Calculated properties

Experimentally, undoped HfSiO4 (amorphous) has a band gap of 6.0 eV. Within DFT (PBE), a Ga atom occupying a Si lattice site in HfSiO4 (hafnium(IV) silicate) (space group F-43m) (1 in 4) is found to have a calculated max. energy gap near EF of 4.587 eV and a calculated electronic gap between occupied and empty levels of 0.000 eV.
Within DFT (PBE), a neutral H interstitial in Mg3NP (space group Pnma) (40-atom cell) (remark: doubtful) is found to have a calculated max. energy gap near EF of 0.569 eV.
A S atom occupying a Se lattice site in ordered CdSe0.5Te0.5 (space group R3m) (1 in 7) was studied in HSE06@PBE, where its calculated max. energy gap near EF equals 0.894 eV and its calculated electronic gap between occupied and empty levels equals 0.894 eV.
Within PBE+D3(BJ), SnPtS3Se (space group P3m1) (under -0.8% of biaxial strain in the (0001) plane (on the ordered crystal's own axes)) is found to have a calculated max. energy gap near EF of 0.635 eV and a calculated electronic gap between occupied and empty levels of 0.635 eV.
Within HSE06@PBE, an isolated sheet of W2MoS6 is found to have a calculated max. energy gap near EF of 2.261 eV and a calculated electronic gap between occupied and empty levels of 2.261 eV.
In the lab, SnO2 (P42/mnm) shows a band gap of 3.6 eV (rutile, direct, low temperature). rutile tin(IV) oxide was studied in PBEsol+D3(BJ), where its calculated max. energy gap near EF equals 0.642 eV and its calculated electronic gap between occupied and empty levels equals 0.642 eV.
Measurements on undoped Cs3Sb2Cl9 (P321) find an optical gap of 2.96 eV (powder, diffuse reflectance). Within DFT (PBEsol), a Pb atom occupying a Sb lattice site in trigonal caesium antimony chloride (space group P321) (1 in 4) is found to have a calculated max. energy gap near EF of 2.128 eV and a calculated electronic gap between occupied and empty levels of 0.000 eV.
A neutral Zn vacancy in BeZnO2 (space group I-42d) (32-atom cell) was studied in DFT-LDA, where its calculated max. energy gap near EF equals 2.394 eV and its calculated electronic gap between occupied and empty levels equals 0.127 eV.
WMo3Se2Te6 (space group Pm) was studied in r2SCAN meta-GGA, where its calculated max. energy gap near EF equals 0.865 eV and its calculated electronic gap between occupied and empty levels equals 0.865 eV.
When PbS (Fm-3m) is measured, the band gap is 0.42 eV (NaCl type). rock salt lead monosulfide was studied in r2SCAN meta-GGA, where its calculated max. energy gap near EF equals 0.693 eV and its calculated electronic gap between occupied and empty levels equals 0.693 eV.
A Mg atom occupying a Zn lattice site (site 1 of 2) in CdZn2In2O6 (space group R3m) (1 in 8) was studied in HSE06 hybrid DFT, where its calculated max. energy gap near EF equals 1.984 eV and its calculated electronic gap between occupied and empty levels equals 1.984 eV.
A Pb atom occupying a Ga lattice site in ordered In0.5Ga0.5S (space group R3m) (1 in 7) was studied in PBE+D3(BJ), where its calculated max. energy gap near EF equals 0.836 eV and its calculated electronic gap between occupied and empty levels equals 0.000 eV.
Within HSEsol, Be3ZnO4 (space group I-42m) (under +0.5% of biaxial strain in the (001) plane) is found to have a calculated max. energy gap near EF of 6.232 eV and a calculated electronic gap between occupied and empty levels of 6.232 eV.
Experiment gives WSSe (P3m1) an optical gap of 1.89 eV (film, 1 layer, 4 K, reflectance contrast and photoluminescence). An As atom occupying a Se lattice site (site 2 of 4) in WSSe (space group P3m1) (8.33% As) was studied in GFN1-xTB (tight binding), where its calculated max. energy gap near EF equals 0.780 eV and its calculated electronic gap between occupied and empty levels equals 0.000 eV.
Within HSE06@PBE, O substituting for N (site 1 of 8) in GeSi5N8 (space group Pm) (1 in 16) is found to have a calculated max. energy gap near EF of 2.465 eV, a calculated electronic gap between occupied and empty levels of 1.306 eV, a net magnetic moment of the simulation cell (spin only) of 1 Bohr magnetons and a largest on-site spin moment of 0.223 Bohr magnetons.
I substituting for S in Cd2SSe (space group P-4m2) (under +3% of biaxial strain in the (001) plane, 1 in 8) was studied in DFT (PBE), where its calculated max. energy gap near EF equals 0.745 eV and its calculated electronic gap between occupied and empty levels equals 0.000 eV.
Within HSE03, neutral antisite Se on the S sublattice (site 2 of 3) in a sheet of Hf2ZrSeS5 (36-atom cell) is found to have a calculated max. energy gap near EF of 1.494 eV and a calculated electronic gap between occupied and empty levels of 1.494 eV.
When unstrained BN (hexagonal, P63/mmc) is measured, the band gap is 6.4 eV (approximate). BN (boron nitride) (space group I-4m2) (under -2% of biaxial strain in the (001) plane) was studied in PBE0, where its calculated max. energy gap near EF equals 6.344 eV and its calculated electronic gap between occupied and empty levels equals 6.344 eV.
ordered W0.5Mo0.5Te2 (space group P-6m2) was studied in HSEsol, where its calculated max. energy gap near EF equals 1.169 eV and its calculated electronic gap between occupied and empty levels equals 1.169 eV.
Within HSE06@PBE, ordered KBr0.5Cl0.5 (space group P4/mmm) is found to have a calculated max. energy gap near EF of 5.508 eV and a calculated electronic gap between occupied and empty levels of 5.508 eV.
Within HSE06@PBE, a N atom occupying an O lattice site (site 2 of 4) in monoclinic rubidium tantalate (space group C2/m) (8.33% N) is found to have a calculated max. energy gap near EF of 2.356 eV, a calculated electronic gap between occupied and empty levels of 2.013 eV, a net magnetic moment of the simulation cell (spin only) of 1 Bohr magnetons and a largest on-site spin moment of 0.252 Bohr magnetons.
CaSnF6 (space group R-3) was studied in DFT (PBE), where its calculated max. energy gap near EF equals 5.383 eV and its calculated electronic gap between occupied and empty levels equals 5.383 eV.
Experiment gives undoped SiC (15R, R3m) a band gap of 3.0 eV (indirect). Within DFT-LDA, B substituting for C (site 4 of 5) in 15R-SiC (space group R3m) (1 in 20) is found to have a calculated max. energy gap near EF of 1.406 eV and a calculated electronic gap between occupied and empty levels of 0.000 eV.
Neutral antisite Na on the K sublattice in KNaSb2O6 (space group R3) (40-atom cell) was studied in HSE06@PBE, where its calculated max. energy gap near EF equals 4.159 eV and its calculated electronic gap between occupied and empty levels equals 4.159 eV.
Within PBE0@PBE, GaAlB2N4 (space group Cm) is found to have a calculated max. energy gap near EF of 6.073 eV and a calculated electronic gap between occupied and empty levels of 6.073 eV.
In the lab, Cd0.5Zn0.5S0.5Se0.5 (wurtzite, P63mc) shows a band gap of 2.45 eV (film, 300 K, optical transmission). Within DFT (PBEsol), an In atom occupying a Cd lattice site (site 1 of 3) in CdZnSSe (space group P3m1) (1 in 9) is found to have a calculated max. energy gap near EF of 1.020 eV and a calculated electronic gap between occupied and empty levels of 0.000 eV.
In the lab, undoped Y2O3 (Ia-3) shows a band gap of 5.8 eV. Within DFT (PBE), As substituting for O (6-fold site) in A-type Y2O3 (space group P-3m1) (under +1% of biaxial strain in the (0001) plane, 1 in 18) is found to have a calculated max. energy gap near EF of 2.333 eV and a calculated electronic gap between occupied and empty levels of 0.000 eV.
ordered AlP0.5As0.5 (space group P3m1) (under +1.2% of biaxial strain in the (0001) plane) was studied in LAK, where its calculated max. energy gap near EF equals 2.335 eV and its calculated electronic gap between occupied and empty levels equals 2.335 eV.
Within r2SCAN meta-GGA, stannite Cu2ZnGeTe4 is found to have a calculated max. energy gap near EF of 0.256 eV and a calculated electronic gap between occupied and empty levels of 0.000 eV.
When GaInO3 (β-Ga2O3 type, C2/m) is measured, the band gap is 3.3 eV (approximate). GaInO3 (space group R3c) was studied in DFT (PBE), where its calculated max. energy gap near EF equals 1.494 eV and its calculated electronic gap between occupied and empty levels equals 1.494 eV.
Neutral antisite C on the Si sublattice (site 2 of 2) in TiSiC2 (space group P3m1) (32-atom cell) was studied in HSEsol, where its calculated max. energy gap near EF equals 1.520 eV and its calculated electronic gap between occupied and empty levels equals 1.520 eV.
Within HSE06 hybrid DFT, ordered Mg0.5Zn0.5Se (space group P3m1) (under -0.8% of biaxial strain in the (0001) plane) is found to have a calculated max. energy gap near EF of 2.900 eV and a calculated electronic gap between occupied and empty levels of 2.900 eV.